| compound | symmetry | system | experiment | functional | static dielectric constant |
|---|---|---|---|---|---|
| GaN | - | uniaxially strained by +1.5% along [11$\bar{2}$0] | unstrained GaN (2H, P63mc): static permittivity 8.9 | RPBE | 11.4 |
| Sc$_{2}$O$_{3}$ | P$\bar{3}$m1 | - | Sc2O3 (Ia-3): static permittivity 14 | DFT-PBEsol | 25.9 |